First-principles data

1. HfMoC (P3m1), N atom occupying a C lattice site, 1 in 9: RPBE average DOS within approximately ±0.4 eV of the Fermi level 0.553 states/eV per atom
2. sphalerite zinc selenide(110), 12.0 Å film: GGA-PBEsol electron affinity 3.95 eV; vs experiment: electron affinity = 4.12 eV ((110) face, photoemission ionisation energy minus band gap)
3. ScLuO3(001) (C2/m), 5.9 Å film: PW91 (remark: doubtful: it includes the strain energy of another functional's geometry) surface energy γ 0.89 J/m2
4. Sb2Te2S, nanosheet: PET-MAD-S 1.6 (machine-learned potential) ΔEf -0.12 eV/atom
5. cesium cobalt trichloride (P63/mmc): r²SCAN computed electronic band gap 0.70 eV
6. TiMoN2 (P-3m1), (10-10) surface, 4.9 Å film: DFT-LDA vacuum work function 4.63 eV
7. GaBP2 (R3m): DFT-LDA (remark: doubtful: the gap is so narrow that the bands may be inverted) harmonic mean of the directional hole effective masses 0.260 mₑ
8. In4SbP3 (P-43m): WC volume 27.4 Å3/atom
9. Ag3In2BiO6 (C2/m): SevenNet-0 (machine-learned potential) volume 16.4 Å3/atom
10. Mo (Im-3m), (110) surface, 6.7 Å film: r2SCAN+D3(BJ)-ATM+SOC vacuum work function 4.71 eV; vs experiment: work function = 4.95 eV ((110) face)
11. Zn3Cd2S3Se2 (Cm): r²SCAN volume 23.0 Å3/atom
12. RbO3Br (R3m), (11-20) surface, 12.3 Å film: PBE0@PBE ionization energy 8.05 eV
13. Mg2CdCl6 (P-31m): vdW-DF-C09 volume 22.7 Å3/atom
14. boron nitride, film with its surfaces parallel to the (110) planes, about 8 Å thick: HSE06@PBE computed Eg^dir 4.622 eV
15. magnesium metavanadate (C2/m): r²SCAN volume 11.2 Å3/atom; vs experiment: volume = 11.28 Å³/atom (diffraction)
16. CdZn5S4Te2 (Cm): GGA-PBEsol ΔEf -0.61 eV/atom